Computed values

Compound; Symmetry; Theory; Remark; Formation energy per atom [eV per atom]; experimental value
AgCuI2; P3m1; LDA; -; -0.35; -
LaYScBiO6; No. 6; LDA; doubtful: it includes the strain energy of another functional's geometry; -3.00; -
TiWCN; No. 143; PET-OMat-S (machine-learned potential); -; -0.56; -
MoC; No. 194; optB88-vdW; -; -0.12; MoC (phase not stated): formation enthalpy = -8.368 kJ/mol (298 K)
Mg10ZnAs; No. 38; PBE; doubtful: it includes the strain energy of another functional's geometry; -0.03; -
Na2Li3CrF8; R-3m; PBE+U; -; -3.09; -
In2AlGaSe6; No. 146; RPBE; doubtful: it includes the strain energy of another functional's geometry; -0.44; -
Ho3Co11B4; No. 191; PBE; -; -0.38; -
Rb2Ge2Cl3Br3; P-4m2; SevenNet-l3i5 (machine-learned potential); -; -1.24; -
SrCaZn4Bi4; No. 10; PBEsol; -; -0.28; -
MoZr4N5; Immm; PBEsol; -; -1.63; -
PbSi7C8; P3m1; r2SCAN; doubtful: it includes the strain energy of another functional's geometry; 0.01; -
MgCdS2; No. 122; optB88-vdW; -; -1.19; -
InGaAlAs3; P3m1; PET-MAD-S 1.6+D3(BJ) (machine-learned potential); -; -0.44; -
Li2CdGeO4; No. 12; r2SCAN; doubtful: it includes the strain energy of another functional's geometry; -1.85; -
RuCo; No. 221; vdW-DF; doubtful: it includes the strain energy of another functional's geometry; 0.38; -
WTeO6; No. 99; PBEsol; -; -1.51; -
Ba3CaV2O9; No. 194; PBE+U; -; -3.01; -
Au2Se3; No. 43; PBE; doubtful: it includes the strain energy of another functional's geometry; 0.00; -
SnPbGe2; No. 160; vdW-DF2; -; 0.10; -
alpha-SnSe; Pnma; rev-vdW-DF2; -; -0.48; formation enthalpy = -91 kJ/mol (298 K, thermochemical tables)
Sn3As4; No. 176; LAK; doubtful: it includes the strain energy of another functional's geometry; 0.18; -
CdHgAsCl; No. 156; PBE+D3(BJ); -; -0.27; -
Bi4O4SeTe; No. 12; PBE; -; -0.93; -